1. enargite-type copper thiophosphate: HSE calculated direct gap E_g^dir 2.35 eV
2. SrMn2O4 (P21/m): r2SCAN+rVV10 calculated direct gap E_g^dir 1.88 eV
3. AuLaBaTe3 (No. 63): HSE calculated direct gap E_g^dir 1.69 eV
4. Bi4GeTe7 (No. 164): HSE calculated direct gap E_g^dir 0.80 eV; vs measured: band gap 0.21 eV (powder, temperature dependence of resistivity in the intrinsic region)
5. Pd2NiF6 (No. 162): r2SCAN+U calculated direct gap E_g^dir 2.01 eV
6. Pt2RbS3 (No. 166): HSE calculated direct gap E_g^dir 2.15 eV
7. Tl4WO5 (Aea2): HSE calculated direct gap E_g^dir 2.47 eV
8. AlAg2TlS4 (No. 82): r2SCAN+rVV10 calculated direct gap E_g^dir 0.88 eV
9. V2O3F4 (No. 2): r2SCAN+U calculated direct gap E_g^dir 2.35 eV
10. V7O15 (No. 8): r2SCAN+U calculated direct gap E_g^dir 1.11 eV
11. AuKBr4 (No. 15): r2SCAN+rVV10 calculated direct gap E_g^dir 1.67 eV
12. Au3KCsAs2 (No. 164): r2SCAN+rVV10 calculated direct gap E_g^dir 1.24 eV
13. CdBr2 (cadmium(II) bromide) (No. 186): HSE calculated direct gap E_g^dir 4.07 eV; vs measured: CdBr2 (R-3m): band gap 4.47 eV
14. LiTaOF4 (P4/n): HSE calculated direct gap E_g^dir 6.54 eV
15. Lu2Se3 (lutetium(III) selenide) (No. 11): GGA-PBEsol calculated direct gap E_g^dir 0.76 eV
16. CuAsCl (No. 164): r2SCAN+rVV10 calculated direct gap E_g^dir 0.48 eV
17. TiNa2TeO6 (No. 146): r2SCANh calculated direct gap E_g^dir 4.31 eV, theoretical density 4.30 g/cm^3
18. LuOCl (lutetium oxychloride) (No. 166): HSE calculated direct gap E_g^dir 6.32 eV
19. WS2 (tungsten disulphide) (No. 160): GGA-PBE calculated direct gap E_g^dir 1.81 eV; vs measured: WS2 (P63/mmc): smallest direct gap 1.97 eV (roughly, as the A exciton's energy, at an unstated temperature, by spectroscopic ellipsometry, on exfoliated multilayer flakes)
20. BeNaP (No. 129): r2SCANh calculated direct gap E_g^dir 2.47 eV, theoretical density 2.22 g/cm^3
21. Hf2BiRbO6 (No. 99): HSEsol calculated direct gap E_g^dir 4.77 eV, theoretical density 8.79 g/cm^3, E_hull (compound itself excluded from the hull) 40 meV/atom
22. K2Ba2Te2O9 (P-3m1): HSE calculated direct gap E_g^dir 1.25 eV, theoretical density 5.52 g/cm^3, E_hull (compound itself excluded from the hull) 153 meV/atom
23. YH3 (yttrium trihydride) (No. 173): r²SCAN calculated direct gap E_g^dir 0.83 eV; vs measured: YH3 (hexagonal, P-3c1): band gap 2.6 eV
24. Sr2GaTaO6 (R-3): HSE calculated direct gap E_g^dir 5.79 eV, theoretical density 7.08 g/cm^3, E_hull (compound itself excluded from the hull) -15 meV/atom
25. VKCl3 (No. 194): r2SCAN+U calculated direct gap E_g^dir 3.37 eV
26. RuPS (No. 14): r2SCAN+rVV10 calculated direct gap E_g^dir 1.63 eV
27. Ruddlesden-Popper barium orthostannate: HSE calculated direct gap E_g^dir 4.72 eV
28. SnBaS2 (No. 14): HSE calculated direct gap E_g^dir 2.54 eV; vs measured: band gap 2.4 eV (monoclinic)
29. Th2PdO5 (No. 12): HSE calculated direct gap E_g^dir 2.71 eV
30. SnP2Se2S4 (No. 1): HSE calculated direct gap E_g^dir 1.84 eV
31. Zr2InKO6 (No. 148): r2SCAN+rVV10 calculated direct gap E_g^dir 4.72 eV
32. ZnK3PH2 (No. 44): r2SCANh calculated direct gap E_g^dir 1.64 eV, theoretical density 1.96 g/cm^3